DFT results

Within CHGNet 0.3.0 (machine-learned potential), In4AlBN6 in P3m1 is found to have a volume of 13.5 Å³ per atom.
Within PBEsol, Ti3C2Al in P63/mmc is found to have a volume of 12.4 Å³ per atom.
Be12Co in I4/mmm (-1% biaxial strain in the (001) plane) was studied in WC, where its volume equals 7.6 Å³ per atom.
4H-silicon in #194 (biaxially strained by +2% in the (11-20) plane) was studied in modified Tersoff (force field), where its volume equals 20.6 Å³ per atom. Measurements on unstrained Si (Fd-3m) find a volume of 20.02 Å³/atom (298 K, diffraction).
PbSiCSn in P3m1 (at 4 GPa) was studied in rev-vdW-DF2, where its volume equals 19.3 Å³ per atom.
wurtzite cadmium sulfide in #186 was studied in LDA, where its volume equals 23.7 Å³ per atom. Measurements on it find a volume of 25.12 Å³/atom (diffraction).
Within PBE, Ba2ZnTeO6 in #225 (biaxially strained by -1% in the (001) plane) is found to have a volume of 14.5 Å³ per atom.
SrCeO3 in P3m1 (-2% biaxial strain in the (0001) plane) was studied in MACE-MPA-0 (machine-learned potential), where its volume equals 15.4 Å³ per atom.